Experimentally, GaN (P63mc) has a band gap of 3.4 eV (wurtzite, at Γ).
Q: What does r²SCAN give for alpha-gallium(III) nitride?
A: The calculated minimum direct band gap is 2.303 eV.

Task: estimate the PBEsol result for SnSi<sub>4</sub>C<sub>5</sub> (P3m1, No. 156) (+1% [1-100] uniaxial strain).
Answer: calculated minimum direct band gap 2.432 eV

Q: What does PBE give for CsInOS (Pmm2)?
A: The calculated minimum direct band gap is 0.496 eV.

As measured, MgSiO3 (enstatite, Pbca) has a band gap of 8.8 eV (300 K, normal-incidence specular reflectance).
Q: What does HSE06@PBE give for MgSiO3 (R32)?
A: The calculated minimum direct band gap is 7.019 eV.

Q: What does r²SCAN+D3(BJ) give for Bi4AsO4I (C2/m) (+1.5% uniaxial strain along [001])?
A: The calculated minimum direct band gap is 0.643 eV.

Task: estimate the PBEsol result for Ca<sub>2</sub>ZnH<sub>6</sub> (I4/mmm, No. 139).
Answer: calculated minimum direct band gap 1.980 eV

Task: estimate the HSE06 result for ZrTiS<sub>4</sub> (P-3m1, No. 164) (+1% equibiaxial strain in (0001)) (remark: doubtful: the step to a band edge, which was taken from another method's bands, may not hold here).
Answer: calculated minimum direct band gap 1.020 eV

Task: estimate the r²SCAN result for HfZr2TiO8 (I-42m) (+1.6% uniaxial strain along [001], other dimensions held).
Answer: calculated minimum direct band gap 3.996 eV

Q: What does HSE06@PBE give for ZrGe<sub>2</sub>SiO<sub>8</sub> (C2, No. 5) (-1.5% equibiaxial strain in (001))?
A: The calculated minimum direct band gap is 6.320 eV.

Q: What does PBE+D3(BJ) give for Au5HI4 (I4/mmm) (remark: doubtful: the gap is so narrow that the bands may be crossed or inverted)?
A: The calculated minimum direct band gap is 0.033 eV.

Q: What does HSE06@PBE give for Cd6HgSeTe6 (Cm)?
A: The calculated minimum direct band gap is 1.023 eV.

Q: What does HSE06 give for SiGe (Imm2, No. 44)?
A: The calculated minimum direct band gap is 1.011 eV.

Measurements on unstrained WO3 (P21/c) find a smallest direct gap of 3.5 eV (direct optical gap, photoelectrochemical).
Task: estimate the HSE06@PBE result for ReO3-type tungsten(VI) oxide (-0.8% equibiaxial strain in (111)).
Answer: calculated minimum direct band gap 3.185 eV

Task: estimate the HSE06@PBE result for a 2D slab of Bi<sub>3</sub>SbS<sub>6</sub>.
Answer: calculated minimum direct band gap 1.764 eV

Q: What does HSE06@PBE give for CdZn<sub>3</sub>S<sub>3</sub>Se (R3m, No. 160) (+1% equibiaxial strain in (0001))?
A: The calculated minimum direct band gap is 2.450 eV.

Q: What does HSE06@PBE give for PbMgSe<sub>2</sub> (P3m1, No. 156) (in the unit cell of PbCdSe<sub>2</sub>)?
A: The calculated minimum direct band gap is 1.936 eV.

In the lab, BaSrTi2O6 (alloy, Pm-3m) shows a smallest direct gap of 3.96 eV (film, optical transmittance).
Task: estimate the PBE result for BST50 (P4mm, No. 99) (+0.8% equibiaxial strain in (001)).
Answer: calculated minimum direct band gap 1.888 eV

When GeO2 (P42/mnm) is measured, the band gap is 4.68 eV (rutile).
Q: What does r²SCAN+D3(BJ) give for rutile GeO2 (P42/mnm)?
A: The calculated minimum direct band gap is 2.323 eV.

In experiments on SiO2 (P42/mnm), the optical gap is 8.75 eV (single crystal, 290 K, optical absorption threshold).
Task: estimate the GW (G0W0 from PBE) result for α-quartz SiO2 (P3221).
Answer: calculated minimum direct band gap 9.186 eV

Task: estimate the r²SCAN result for Sc<sub>2</sub>Hf<sub>2</sub>O<sub>5</sub>Se<sub>2</sub> (I4/mmm, No. 139) (P = 4 GPa).
Answer: calculated minimum direct band gap 1.730 eV

Experiment gives unstrained Al2O3 (sapphire, R-3c) a band gap of 9.0 eV.
Q: What does HSE06 give for kappa-aluminum oxide (+2% equibiaxial strain in (001))?
A: The calculated minimum direct band gap is 6.597 eV.

Q: What does rev-vdW-DF2 give for SnGeSSe (Pmc2<sub>1</sub>, No. 26) (under uniaxial strain of +1.5% in the [001] direction, other dimensions fixed)?
A: The calculated minimum direct band gap is 1.119 eV.

Task: estimate the HSE06 result for ZrTiI8 (P2).
Answer: calculated minimum direct band gap 2.031 eV

Q: What does PBE give for Ga<sub>6</sub>P<sub>5</sub>As (P3m1, No. 156) (+2% equibiaxial strain in (0001))?
A: The calculated minimum direct band gap is 0.668 eV.

Experimentally, unstrained TiO2 (rutile, P42/mnm) has a smallest direct gap of 3.2 eV.
Task: estimate the GW (G0W0 from LDA) result for rutile TiO2 (P42/mnm) (+1% uniaxial strain along [001]).
Answer: calculated minimum direct band gap 3.239 eV

Q: What does PBEsol+D3 give for InGaTe<sub>2</sub> (P-6m2, No. 187) (remark: doubtful: the gap is so narrow that the bands may be crossed or inverted)?
A: The calculated minimum direct band gap is 0.234 eV.

Q: What does GLLB-SC give for Mo<sub>2</sub>S<sub>2</sub>SeTe (P3m1, No. 156) (under biaxial strain of +3% in the (0001) plane, other dimensions fixed)?
A: The calculated minimum direct band gap is 0.947 eV.

As measured, unstrained HgGa2Se4 (thiogallate, I-4) has a smallest direct gap of 1.95 eV (300 K, optical).
Q: What does r²SCAN give for defect chalcopyrite mercury gallium selenide (-2% equibiaxial strain in (001))?
A: The calculated minimum direct band gap is 1.410 eV.

Measurements on HfO2 (monoclinic, P21/c) find a smallest direct gap of 5.61 eV (powder, 300 K, diffuse reflectance).
Q: What does PBEsol give for cubic hafnia (Fm-3m, No. 225)?
A: The calculated minimum direct band gap is 3.781 eV.

Task: estimate the HSE06 result for a 2D slab of BiSbSe<sub>3</sub> (biaxially strained in plane by +1.2%).
Answer: calculated minimum direct band gap 1.466 eV

Measurements on MgZnO2 (alloy, P63mc) find a band gap of 4.5 eV (film).
Q: What does HSE06@PBE give for MgZnO<sub>2</sub> (Cm, No. 8)?
A: The calculated minimum direct band gap is 3.728 eV.

Q: What does MS2 give for hafnium orthosilicate (Cmmm, No. 65)?
A: The calculated minimum direct band gap is 2.134 eV.